DFT results

| formula | symmetry | case | functional | remark | result | measured |
|---|---|---|---|---|---|---|
| HfTiO4 | P2/c | - | r²SCAN | - | shear modulus 86 GPa; Young's modulus 225 GPa | - |
| monoclinic lanthanum magnesium germanide (La4Mg7Ge6) | C2/m, no. 12 | - | r²SCAN | - | bulk modulus 61 GPa | - |
| orthorhombic intermetallic Ta3W | Immm, no. 71 | - | r²SCAN | - | shear modulus 80 GPa; Young's modulus 215 GPa | - |
| Ta3Au | P4/nmm | - | revTPSS | - | density 17.65 g/cm³; states at Fermi level 0.77 per eV per atom | - |
| tetragonal titanium tantalum nitride (TiTa8N) | P4/nmm, no. 129 | - | r²SCAN | - | volume 16.5 Å³/atom | - |
| monoclinic calcium tungsten oxide (Ca2WO5) | P21/c, no. 14 | - | HSE | - | calculated band gap 4.37 eV | - |
| Y3O3(OH)Se | C2 | - | G₀W₀@r2SCAN (with r2SCAN's spin-orbit coupling added) | - | calculated least direct gap by G0W0 with spin-orbit coupling 3.83 eV; calculated excess of the least direct gap over the band gap by G0W0 with spin-orbit coupling 0.00 eV | - |
| Pt2CuAl | I4/mmm | (111) surface | r2SCAN+rVV10 | - | surface energy 2.29 J/m2 | - |
| monoclinic yttrium aluminum chromium oxide (Y2AlCrO6) | P21/c, no. 14 | - | r2SCAN+U | - | calculated least direct gap 3.69 eV | - |
| triclinic zinc titanium oxide (Zn13TiO14) | P1, no. 1 | - | r²SCAN | the magnetic order is undecided | largest atomic moment 0.66 μB; magnetisation 0.04 T; size of the spin polarisation at Fermi level 11 %; lead of parallel spins over the best other order 0.0 meV per magnetic atom | - |
| FePd3Tl | Cmmm | - | r²SCAN | the magnetic order is undecided | largest atomic moment 3.47 μB; magnetisation 0.56 T; size of the spin polarisation at Fermi level 37 %; lead of parallel spins over the best other order 1 meV per magnetic atom | - |
| cubic Ti4O3N | Pm-3m, no. 221 | - | r²SCAN | - | energy of formation -2.38 eV/atom | - |
| TeSe3 | P3121 | - | r2SCAN+rVV10 | - | net moment 0.00 μB/atom | - |
| monoclinic Cu3Ga3Si5P8S4 | C2, no. 5 | - | HSE | - | net moment 0.00 μB/atom | - |
| monoclinic In8Ga6MoSiF32 | C2/m, no. 12 | - | r²SCAN | - | density 4.48 g/cm³; energy above competing phases 91 meV/atom; cohesive energy 4.06 eV/atom | - |
| tetragonal LiBaMgAlSiN4 | I-4, no. 82 | - | an estimate of Ce³⁺'s light (PBEsol ΔSCF and a learned potential's force constants, scaled to measurement) | - | estimated energy of Ce³⁺'s 5d-4f emission 1.76 eV | - |
| triclinic Mg15BeSnSi15As24P8 | P1, no. 1 | - | r2SCANh | - | volume 22.6 Å³/atom | - |
| monoclinic SbAsO3 | Cc, no. 9 | - | HSE | - | calculated least direct gap 4.64 eV | - |
| orthorhombic barium cerium oxide (BaCe2O4) | Pnma, no. 62 | - | r²SCAN | the magnetic order is undecided | largest atomic moment 0.92 μB; magnetisation 0.19 T; lead of parallel spins over the best other order 0.0 meV per magnetic atom | - |
| tetragonal ordered MgTe0.5S0.5 | P-4m2, no. 115 | - | a search for surface states (r2SCAN) | may differ on a face or cut of like energy | calculated part of the gap that surface states fill 0.00 eV; calculated reach of filled surface states into the gap 0.00 eV; calculated reach of empty surface states into the gap 0.00 eV | - |
| monoclinic Cu2ZnSnTeSe3(10-1) surface | Cm, no. 8 | - | r2SCAN+rVV10 | - | surface energy 0.53 J/m2 | - |
| tetragonal magnesium cadmium zinc selenide (MgCdZn2Se4) | I-42m, no. 121 | - | HSEsol | - | energy of formation -0.95 eV/atom | - |
| hexagonal silver fluoride (AgF) | P63/mmc, no. 194 | - | r²SCAN | - | energy of formation -1.17 eV/atom | AgF (NaCl type, Fm-3m): formation enthalpy = -48.5 kcal/mol (298 K) |
| orthorhombic NaGaOS | Cmcm, no. 63 | - | r2SCAN+rVV10 | - | net moment 0.00 μB/atom | - |